Calculated properties

compound & space group & system & theory & theoretical energy band gap [eV] & experiment \\
\hline
AlGaN2 & P3m1 & - & PBE0@PBE & 4.77 & - \\
CuSnO$_2$ & P4mm & - & PBE+D2 & 0.00 & - \\
α-tin monoselenide & - & 2D form, 2-layer-thick film & RPBE+SOC & 0.85 & SnSe (alpha phase monolayer, staggered black-phosphorus type, Pnma): band gap 2.12 eV (monolayer, film, 4.2 K, scanning tunneling spectroscopy) \\
TiGe2O6 & C2 & (001) surface, 17.6 Å film & DFT-PBE & 3.91 & - \\
behierite (BTaO$_4$) & - & (100) slab, t$_{film}$ = 9.3 Å & DFT-PBEsol & 3.00 & - \\
GaSe & P-1 & - & GW (G0W0@PBE) & 1.34 & GaSe (layered): band gap 2.05 eV (300 K, direct) \\
platinum(IV) sulfide & P$\bar{3}$m1 & 2D form, 1-layer-thick film & DFT (LDA) & 1.72 & PtS2 (P-3m1): optical gap 1.6 eV (nanostructure, 1 layer) \\
ordered Hf$_{0.5}$Zr$_{0.5}$O$_2$ & Pmmn & - & DFT-PBE & 4.22 & - \\